Crystal; Space group; observed; Theory; Remark; ω_max(Γ) [1/cm]
anatase TiO2; I41/amd; highest zone-centre phonon 639 cm⁻¹ (anatase, powder, Raman); revPBE; without LO-TO splitting; 595